We ran rMS-RPBEl on CsYHgBr6 [P312] (at 1 GPa) and found that its volume is 41.4 Å³/atom. When tetragonal SnGe3Si6 [I-4m2, tetragonal] (under uniaxial strain of -2% in the [110] direction) is calculated with PBE0, the calculated lowest direct band-gap energy E_dir is 1.458 eV, the strain energy per atom is 3.148 meV/atom and the uniaxial stress (+ tensile, − compressive) is -2.246 GPa. We ran HSE06 on tetragonal Ti2SiC [P4/mmm, tetragonal] (under uniaxial strain of +1% in the [100] direction) (remark: without LO-TO splitting) and found that its top zone-centre optical mode is 554 1/cm. We ran r2SCAN+rVV10 on rhombohedral Ti3W3Au2 [R32, rhombohedral] and found that its volume is 16.0 Å³/atom. When tetragonal NaLiCdTiO4 [I-4, tetragonal] (+3% biaxial strain in (001), no Poisson relaxation) is calculated with r2SCAN, the average nearest-neighbor distance ⟨d_NN⟩ is 1.980 Å, the distance from lithium to the closest atom in its first coordination shell is 2.079 Å and the distance from Li to its farthest first-shell neighbor is 2.079 Å. We ran PET-MAD-S 1.6 (machine-learned potential) on tetragonal Ba8Ge2AsP [I4/mmm, tetragonal] and found that its bulk modulus B_0 is 27 GPa. We ran AM05 on orthorhombic Ga2AlP3 [C2221, orthorhombic] and found that its calculated lowest direct band-gap energy E_dir is 1.584 eV. We ran vdW-DF-cx on tetragonal MgAgZn2 [P4/mmm, tetragonal] (remark: without LO-TO splitting) and found that its top zone-centre optical mode is 292 1/cm. Experimentally, unstrained Si (diamond, Fd-3m) has a smallest direct gap of 3.4 eV (approximate). We ran HSE06 on hexagonal diamond elemental silicon [P63/mmc, hexagonal] (+3% biaxial strain in (10-10), no Poisson relaxation) and found that its calculated lowest direct band-gap energy E_dir is 1.546 eV. We ran GFN1-xTB (tight binding) on BN [F-43m] and found that its relative energy vs. the P63/mmc polymorph is -116.5 meV/atom. We ran r2SCAN-L on Cs3NaAu4 [Pm-3m] and found that its hole effective mass (harmonic mean over directions) is 0.542 m_e. We ran r2SCAN on tetragonal ZrHfPt [P4/nmm, tetragonal] (keeping the ZrTiPt lattice) (remark: doubtful) and found that its density of states within about 0.2 eV of the Fermi energy is 0.466 states/eV per atom. When MgAgF4 [P21/c] is calculated with MS1, the volume is 12.6 Å³/atom. We ran vdW-DF-C09 on cubic RuCu2Al [F-43m, cubic] and found that its calculated band gap is 0.00 eV. We ran LDA+SOC on orthorhombic Sr4SeTe2S [Cmmm, orthorhombic] and found that its speed of sound (longitudinal, polycrystalline) is 4.136 km/s, its transverse sound velocity v_t of the polycrystalline aggregate is 2.407 km/s and its θ_D^el is 252.6 K. When monoclinic Mg2V2IBr7 [Cm, monoclinic] is calculated with r2SCAN+D3(BJ) (remark: not the ground state), the enthalpy of formation is -1.62 eV/atom. When Ga3Al2AsSb4 [Imm2] is calculated with PBEsol, the volume is 27.5 Å³/atom. We ran r2SCAN0+SOC on orthorhombic Ge4SnTe5 [Immm, orthorhombic] and found that its calculated band gap is 0.56 eV. We ran r2SCAN on InAl3P2As2 [R3m] and found that its calculated lowest direct band-gap energy E_dir is 2.175 eV. As measured, unstrained Se (P3121) has a thermal conductivity of 4.52 W/(m K) (along c, 300 K, compiled reference value). As measured, unstrained Se (gray, P3121) has a thermal conductivity of 1.31 W/(m K) (in the basal plane, 300 K). As measured, unstrained Se (hexagonal, P3121) has a thermal conductivity of 2.04 W/(m K) (298 K). We ran PET-OMat-S+D3(BJ) (machine-learned potential) on trigonal Se (elemental selenium) [P3121, trigonal] ([11-20], [0001] shear strain component = +2.25%) and found that its lattice thermal conductivity (κ_xx + κ_yy + κ_zz)/3 at 300 K is 2.693 W/(m K), its lattice thermal conductivity perpendicular to the c axis at 300 K is 1.729 W/(m K), its lattice thermal conductivity parallel to c (300 K) is 4.620 W/(m K) and its mean phonon thermal conductivity κ_ph at 300 K, excluding phonon-isotope scattering is 2.739 W/(m K). When ZnGaSnBi2Sb [Imm2] is calculated with PBEsol (remark: doubtful), the density of states within about 0.4 eV of the Fermi energy is 0.163 states/eV per atom. We ran SCAN+rVV10 on Ga2Al2Te3S3 [Cm] and found that its volume is 24.3 Å³/atom. When monoclinic NaLi3Sr2O4 [Cm, monoclinic] is calculated with PBEsol, the static dielectric constant κ is 12.5. In the lab, unstrained ZnO (P63mc) shows a band gap of 3.2 eV (300 K). We ran DD-RSH-CAM on rock-salt zinc monoxide (under uniaxial strain of -1.5% in the [001] direction) and found that its calculated lowest direct band-gap energy E_dir is 4.625 eV.